DFT results

* SnSiO₄ in #65: GW (G0W0@PBE) calculated bandgap energy 4.19 eV
* PbSeO3, sheet, +3% biaxial strain in its plane: PBE0@PBE calculated bandgap energy 5.53 eV
* hcp Hf in P63/mmc, +2% uniaxial strain along [11-20]: r2SCAN meta-GGA calculated bandgap energy 0.00 eV [observed: unstrained Hf (P63/mmc): band gap 0 eV (a metal, no gap)]
* MgZn₄O₅ in #12, (001) in-plane biaxial strain of -1.5%, no out-of-plane cell relaxation: r2SCAN0 calculated bandgap energy 4.59 eV [observed: Zn0.8Mg0.2O (alloy, wurtzite, P63mc): optical gap 3.75 eV (film, 300 K, nominal composition, Mg fraction 0.1725 by EDX, Tauc plot of absorption)]